Calculated properties

Compound & Symmetry & System & Functional & Volume [Å³ per atom] & observed \\
\hline
ordered Mg$_{0.5}$Zn$_{2.5}$Sb$_2$ & P-42m & - & PBE & 26.5 & - \\
wurtzite AlSb & P6$_3$mc & +0.5% biaxial strain parallel to (0001) & PBE & 30.5 & unstrained AlSb (F-43m): volume = 28.86 Å³/atom (diffraction) \\
GdOBr & P4/nmm & -2% biaxial strain parallel to (001) & SevenNet-l3i5+D3(BJ) (machine-learned potential) & 20.4 & - \\
ordered Cd$_{0.75}$Zn$_{0.25}$Te & P-43m & - & PBEsol+D3(BJ) & 31.4 & - \\
ordered Cd$_{0.25}$Hg$_{0.5}$Zn$_{0.25}$S & Cm & - & PET-MAD-S 1.6 (machine-learned potential) & 24.1 & - \\
Mg$_2$PdZn & P4/mmm & under uniaxial strain of +1% in the [001] direction & revTPSS & 16.4 & - \\
PbTaSbO$_6$ & F-43m & - & PBEsol & 13.7 & - \\
PbHgSeTe & P63mc & +2.4% biaxial strain in the (0001) plane & PET-OMAD-S+D3(BJ) (machine-learned potential) & 33.3 & - \\